DFT results

At the HSE06+D3(BJ) level, TiGeSe6 (P-1) shows a theoretical widest gap near the Fermi level of 0.844 eV and a theoretical gap between filled and empty levels of 0.844 eV. According to r²SCAN0, Ruddlesden–Popper NaLaTiO4 has a theoretical widest gap near the Fermi level of 5.454 eV and a theoretical gap between filled and empty levels of 5.454 eV. At the r²SCAN+SOC level, Si_{In} in InAl4P5 (Cm) (site fraction 1/5) shows a theoretical widest gap near the Fermi level of 1.831 eV and a theoretical gap between filled and empty levels of 0.000 eV. According to LDA, Rh_{Sn} in alpha-SnS (Pnma) (site fraction 1/16) (remark: doubtful) has a theoretical widest gap near the Fermi level of 0.260 eV. Measurements on undoped SnS (alpha-SnS, orthorhombic Pnma) find a band gap of 1.05 eV. According to r²SCAN+D4+SOC, Mg2Cu4Si2S2SbTe5 (P1) (distant dopant pair) has a theoretical widest gap near the Fermi level of 1.002 eV and a theoretical gap between filled and empty levels of 0.000 eV. At the HSE06 level, W_{Fe} in LiLa2FeO6 (R-3) (site fraction 1/4) (remark: not the ground state; doubtful: the run may have ended in a false, metastable or unconverged electronic or spin state) shows a theoretical widest gap near the Fermi level of 1.598 eV, a theoretical gap between filled and empty levels of 0.541 eV, a net spin moment of the cell of 8 μB and a largest spin moment on one atom of 2.516 μB. At the SCAN0 level, Se_{O} in anticotunnite Li2O (site fraction 1/16) shows a theoretical widest gap near the Fermi level of 7.782 eV and a theoretical gap between filled and empty levels of 7.782 eV. In experiments on undoped Li2O (Fm-3m), the band gap is 8.0 eV. According to PBEsol, Pb_{Ga} in GaAl3Sb4 (Pm) (site fraction 1/4) (remark: doubtful) has a theoretical widest gap near the Fermi level of 0.208 eV.